## gamma-TiCu [P4/nmm], (1 0 0) face, film thickness 9.2 Å
PBEsol results
average nearest-neighbor distance ⟨d$_{NN}$⟩: 2.540 angstrom
vertical distance between the film's topmost and bottommost nuclei: 7.591 angstrom
smallest interatomic separation: 2.498 angstrom

## Au2In3Sn [R3m], neutral In vacancy (site 3 of 3), 24-atom cell, from the pure elements
PBEsol results
ΔE$_f$: 0.93 eV

## pyrite-type silicon diphosphide, (0 0 1) face, film thickness 5.7 Å
optB88-vdW results
remark: doubtful: it includes the strain energy of another functional's geometry
surface energy: 0.60 J/m2

## manganese monoarsenide [Pnma]
PBEsol results
magnetization M: 0.80 Bohr magnetons per atom
experiment: MnAs (phase not stated): saturation moment per atom 1.7 μB (low-temperature saturation value)

## Zn$_3$SO$_2$ [Cmc2$_1$], (1 1 0) face, film thickness 15.5 Å
PBE results
surface energy: 0.52 J/m2

## 1T-NbSe2 [P-3m1], sheet, 3 layers
PBE+D3(BJ) results
electron work function: 4.98 eV
experiment: NbSe2 (P63/mmc): work function 5.9 eV

## ordered Cd$_{0.5}$Zn$_{0.5}$S [R3m], (11-20) face, film thickness 5.9 Å
PET-OMat-S (machine-learned potential) results
surface energy: 0.36 J/m2

## ZrSnTe$_4$ [P2/m]
rev-vdW-DF2 results
volume per atom: 33.1 Å³/atom

## Ag$_2$CuSn [P2$_1$/m]
rev-vdW-DF2 results
electronic density of states near the Fermi level (within about 0.2 eV): 0.247 states/eV per atom

## alpha-NiS [P63/mmc], (10-10) surface, 5.9 Å film
vdW-DF-C09 results
remark: doubtful
electronic density of states near the Fermi level (within about 0.2 eV): 0.590 states/eV per atom

## Ga4Al2N5P [P3m1], neutral Ga vacancy (site 3 of 4), 36-atom cell, from the pure elements
PET-OMat-S (machine-learned potential) results
ΔE$_f$: -0.50 eV

## low quartz (silicon(IV) oxide), neutral oxygen vacancy, 27-atom cell, O-rich growth conditions
PBEsol results
ΔE$_f$: 5.42 eV